DFT results

crystal  symmetry  case  theory  remark  static εr  experimental value
MgZnCl4  Cmmm  -  DFT-PBE  -  22  -
cubic aluminum antimonide  -  [110] axis strained by -2.4%, remaining dimensions unchanged  DFT-PBEsol  -  13  unstrained AlSb (F-43m): static permittivity = 11 (300 K)
aluminum nitride  No. 194  initial structure: NiAs type  DFT-PBE  -  19  AlN (P63mc): static permittivity = 8.8 (at 10 GHz)
ordered Mg0.5Zn0.5O  No. 115  (001) biaxial strain, ε = +2%  DFT-PBE  -  8  -
SnSiO4  Cmmm  on the lattice of TiSiO4  DFT (LDA)  -  10  -
OsP2  Pnnm  on the lattice of OsAs2  DFT-PBE  doubtful  41  -
O4 Sb1 Sc1  No. 65  -  DFT-PBE  -  15  -
Ag3VO4  C2/c  -2.25% biaxial strain in the (001) plane  DFT-r2SCAN  -  11  unstrained Ag3VO4 (C2/c): static permittivity = 13 (polycrystal, 92% dense, 298 K, AC impedance spectroscopy)
TiSi2O6  C2  -  DFT-PBEsol  -  6  -
strontium zirconium titanium oxide Sr2ZrTiO6  No. 99  -  DFT-PBEsol  -  61  -
lithium scandate  No. 141  -  DFT-PBEsol  -  24  -
ordered In0.5Al1.5O3  No. 146  -  DFT-PBEsol  -  12  -
Ga3AlN4  Amm2  +2% uniaxial strain along [010], other dimensions held  DFT-PBEsol  -  10  -
cadmium aluminum telluride CdAl2Te4  No. 227  -  DFT-PBE  doubtful  17  -
rutile hafnium oxide  No. 136  under uniaxial strain of +1.2% in the [100] direction  DFT-PBEsol  doubtful  26  unstrained HfO2 (phase not stated): static permittivity = 25 (bulk value)
barium iodide  No. 225  -  DFT-PBE  -  9  -
vanadium cobalt silicide VCoSi  No. 216  (001) biaxial strain, ε = -3%  DFT-PBEsol  doubtful  42  -
cubic RbCdF3  Pm-3m  -  DFT-PBE  -  16  -
O3-lithium cobalt oxide  -  -  DFT-PBE  doubtful  17  -
ScAgO2  P63/mmc  -  DFT-r2SCAN  -  12  -
ferroelectric lithium niobate  No. 161  -  DFT-PBEsol  -  39  static permittivity = 28 (single crystal, 298 K, component along modulating field)
scheelite-type YVO4  I41/a  -  DFT-PBEsol  -  16  YVO4 (I41/amd): static permittivity = 9.9 (polycrystal, microwave dielectric measurement)
rock-salt sodium chloride  No. 225  under uniaxial strain of -3% in the [111] direction  PBE+D3  -  6  unstrained NaCl (halite, Fm-3m): static permittivity = 5.9 (at 1 MHz)
ordered Ge0.5Si0.5C  No. 187  under uniaxial strain of -1% in the [0001] direction  PBE+D3(BJ)  -  17  -
lithium metasilicate  No. 36  (100) biaxial strain, ε = -2.4%  DFT (LDA)  -  6  unstrained Li2SiO3 (Cmc21): static permittivity = 6.7 (1 kHz to 10 MHz)
magnesium zinc oxide MgZn2O3  No. 44  under uniaxial strain of -1.2% in the [001] direction  DFT-PBEsol  -  8  -
copper indium gallium oxide Cu2InGaO4  No. 10  -  DFT-PBEsol  doubtful  10  -
wurtzite magnesium selenide  No. 186  -  PBE+D3(BJ)  -  7  -
lutetium gallium oxide LuGaO3  No. 8  -  DFT-PBEsol  -  8  -
rutile-type zirconia  -  -2.25% equibiaxial strain in (001), other strain components zero  DFT-PBEsol  -  32  ZrO2 (phase not stated): static permittivity = 25 (gate dielectric)
B1 C2 N1  No. 17  (010) biaxial strain, ε = -0.8%  DFT-PBEsol  -  7  -
wurtzite ZnTe  P63mc  -  RPBE+U  -  11  ZnTe (cubic, F-43m): static permittivity = 10.4 (300 K)